Simulation summary

Q: What does revPBE give for the (100) GaAl₄P₃As₂ surface [Imm2] (film thickness 7.9 Å)?
A: The calculated minimum direct band gap is 1.412 eV.

Task: estimate the DFT-PBE result for a 2D form of MoPBr [R3m] (1 layer thick).
Answer: calculated minimum direct band gap 0.316 eV

Task: estimate the DFT-HSE06 result for the (110) surface of Pb2SSe [P4mm] (18.4 Å film).
Answer: calculated minimum direct band gap 1.381 eV
As measured, bulk PbS0.5Se0.5 (alloy, Fm-3m) has a band gap of 0.33 eV (300 K).

Q: What does WC give for a (112̄0) surface slab of Y₂ScAlO₆ (t ≈ 8 Å, outermost O atoms replaced with Se)?
A: The calculated minimum direct band gap is 2.539 eV.

Q: What does DFT-PBE give for the (010) Zn₂NCl surface [Pna2₁] (film thickness 10.9 Å)?
A: The calculated minimum direct band gap is 2.329 eV.
When bulk Zn2NCl (Pna21) is measured, the band gap is 3.21 eV.

Task: estimate the PBE0@PBE result for SnSiO₄ [Cmmm].
Answer: calculated minimum direct band gap 5.151 eV

Q: What does rSCAN give for the (101) t-hafnium dioxide surface (film thickness 11.7 Å)?
A: The calculated minimum direct band gap is 4.879 eV.
Experiment gives bulk HfO2 (phase not stated) a smallest direct gap of 5.9 eV.

Task: estimate the HSE06@PBE result for the (110) zincblende gallium mononitride surface (film thickness 8.0 Å).
Answer: calculated minimum direct band gap 2.646 eV
Experimentally, bulk GaN (zincblende, F-43m) has a band gap of 3.28 eV (0 K).

Task: estimate the DFT (LDA) result for a 2D form of MgGeSi₂O₆ [R3] (1 layer thick).
Answer: calculated minimum direct band gap 3.876 eV

Task: estimate the HSEsol result for the (100) rutile titanium(IV) oxide surface (film thickness 11.5 Å).
Answer: calculated minimum direct band gap 3.616 eV
In the lab, bulk TiO2 (rutile, P42/mnm) shows a smallest direct gap of 3.2 eV.

Q: What does PBE0@PBE give for a 2D form of In₃Ga₃Se₅Te [Cm] (1 layer thick)?
A: The calculated minimum direct band gap is 3.144 eV.

Task: estimate the PBE+D3(BJ) result for a 2D form of rhombohedral antimony tritelluride [R3̄m] (1 layer thick).
Answer: calculated minimum direct band gap 0.964 eV

Task: estimate the HSE06@PBE result for Ga₆P₃Sb₂As [C2].
Answer: calculated minimum direct band gap 1.054 eV

Task: estimate the HSE06@PBE result for BN (boron nitride) [P6̄m2].
Answer: calculated minimum direct band gap 5.837 eV
Experimentally, BN (hexagonal (h-BN), P63/mmc) has a smallest direct gap of 6.4 eV (film, 300 K, photocurrent spectroscopy).

Q: What does WC give for the (100) Hg₅S₄Se surface [I4̄m2] (film thickness 8.4 Å)?
A: The calculated minimum direct band gap is 0.929 eV.

Q: What does r²SCAN+rVV10 give for a 2D form of GeSb₂Te₄ (GST-124) [R3m] (2 ML) (remark: doubtful: the gap is so narrow that the bands may be crossed or inverted)?
A: The calculated minimum direct band gap is 0.050 eV.

Task: estimate the HSE06@PBE result for the (11-20) surface of MgZnO2 [P3m1] (9.9 Å film).
Answer: calculated minimum direct band gap 3.751 eV
Measurements on MgZnO2 (alloy, P63mc) find a band gap of 4.5 eV (film).

Task: estimate the GLLB-SC result for a (001) film of TeO2 (about 9 Å thick).
Answer: calculated minimum direct band gap 4.259 eV

Task: estimate the DFT-PBEsol result for the (100) CdHgS₂ surface [Pca2₁] (film thickness 3.6 Å).
Answer: calculated minimum direct band gap 1.417 eV

Task: estimate the HSE06@PBE result for a 2D form of InS (indium(II) sulfide) [P6₃/mmc] (4 ML).
Answer: calculated minimum direct band gap 1.771 eV
Measurements on bulk InS (orthorhombic, Pnnm) find a smallest direct gap of 2.58 eV (single crystal, 10 K, optical absorption).

Q: What does HSE06@PBE give for the (001) Na₃HF₂ surface [C2/m] (film thickness 12.7 Å)?
A: The calculated minimum direct band gap is 4.737 eV.

Task: estimate the PBE0@PBE result for InGaSe₂ [R3m].
Answer: calculated minimum direct band gap 1.559 eV

Task: estimate the PBE0@PBE result for 2H-stannic sulfide.
Answer: calculated minimum direct band gap 2.826 eV
In experiments on it, the smallest direct gap is 2.88 eV (CdI2 type (C6), direct transition, optical absorption).

Task: estimate the DFT-PBE result for a (112̄0) surface slab of InN (indium mononitride) (t ≈ 7 Å, outermost In atoms replaced with Ga).
Answer: calculated minimum direct band gap 0.911 eV

Q: What does DFT-HSE06 give for a sheet of O1-NiO2 [P-3m1] (2 layers)?
A: The calculated minimum direct band gap is 2.820 eV.

Q: What does LDA+SOC give for a 2D form of HfPtS₂Se₂ [Pm] (2 ML)?
A: The calculated minimum direct band gap is 0.536 eV.

Q: What does HSE06@PBE give for the (010) surface of HfZrO₄ (hafnium zirconate) [P2₁/m] (film thickness 3.6 Å)?
A: The calculated minimum direct band gap is 5.649 eV.

Q: What does DFT-PBEsol give for the (112̄0) rhombohedral lanthanum gallium oxide surface (film thickness 5.5 Å)?
A: The calculated minimum direct band gap is 3.050 eV.
When bulk LaGaO3 (Pnma) is measured, the band gap is 4.4 eV.

Q: What does DFT-PBE give for the (110) antifluorite dilithium selenide surface [Fm3̄m] (film thickness 17.0 Å)?
A: The calculated minimum direct band gap is 3.142 eV.

Q: What does DFT-PBE give for the (010) YSc₂N₃ surface [Immm] (film thickness 7.0 Å)?
A: The calculated minimum direct band gap is 0.215 eV.

Task: estimate the DFT-PBE result for the (110) surface of CuP₂ (copper diphosphide) [P2₁/c] (film thickness 3.5 Å).
Answer: calculated minimum direct band gap 0.496 eV

Q: What does HSE06@PBE give for a 2D form of GeP (germanium monophosphide) [C2/m] (2 ML)?
A: The calculated minimum direct band gap is 1.466 eV.
When bulk GeP (C2/m) is measured, the band gap is 0.9 eV.